Crystal & Space group & System & Theory & Remark & Result & measured \\
\hline
Be$_2$Cd$_2$S$_3$Se & R3m & - & DD-r²SCANH & - & theoretical min. direct gap 3.193 eV & - \\
lanthanum calcium tin oxide (La$_2$CaSnO$_6$) & R$\bar{3}$ & - & PET-OMAD-S (machine-learned potential) & without LO-TO splitting & highest optical phonon frequency at Γ 592 cm^-1 & - \\
TiRh4Al3 & P4/mmm & - & GGA-PBEsol & - & formation energy from the elements -1.04 eV per atom & - \\
RbIBr & C2/m & - & r²SCAN & - & static ε$_r$ 8.3 & - \\
Ti$_3$Pt$_4$ intermetallic & I4/mmm & - & MACE-MPA-0 (machine-learned potential) & - & G$_{VRH}$ 48.75 GPa; Young's modulus E in the Hill approximation 133.2 GPa; elastic stiffness c11 186.6 GPa; elastic stiffness c12 168.9 GPa; elastic stiffness c13 139.2 GPa; elastic stiffness c33 226.5 GPa & - \\
ruthenium aluminum germanide (Ru$_4$Al$_3$Ge) & Pmmm & - & r²SCAN & - & volume 13.3 Å³ per atom & - \\
YSbS$_3$ & P2$_1$/m & - & PET-OMAD-S (machine-learned potential) & - & G$_{VRH}$ 30.95 GPa; Young's modulus E in the Hill approximation 79.63 GPa; VRH Poisson's ratio 0.286; polycrystalline P-wave velocity 4.754 km/s; transverse sound velocity v$_t$ of the polycrystalline aggregate 2.601 km/s; θ$_D$ from elastic constants 306.9 K & - \\
NbRu5 & Cmmm & on the lattice of NbNi5 & GGA-PBEsol & without LO-TO splitting & highest optical phonon frequency at Γ 356 cm^-1 & - \\
zirconium molybdate & C2/c & uniaxial [010] strain of -1.6% & HSE & - & theoretical min. direct gap 4.439 eV & - \\
fluorite-type LaH2 & Fm-3m & - & LDA & - & volume 14.3 Å³ per atom & volume 15.00 Å³/atom (diffraction) \\
SnSi$_4$C$_3$Ge$_2$ & Cm & - & r²SCAN & - & mean density of states in a window of roughly ±0.2 eV centred on E$_F$ 0.089 states/eV per atom & - \\
Zr3Ga & P63/mmc & - & GGA-PBEsol & without LO-TO splitting & highest optical phonon frequency at Γ 227 cm^-1 & - \\